Simulation summary

- TiNbMo2 (P2/m): DFT (r2SCAN) (remark: without LO-TO splitting) highest zone-center phonon frequency 274 cm⁻¹
- B1 CsF: DFT-PBEsol (remark: without LO-TO splitting) highest zone-center phonon frequency 115 cm⁻¹ [experimental value: CsF (Fm-3m): highest zone-centre phonon = 127 cm⁻¹ (film, far-infrared transmission)]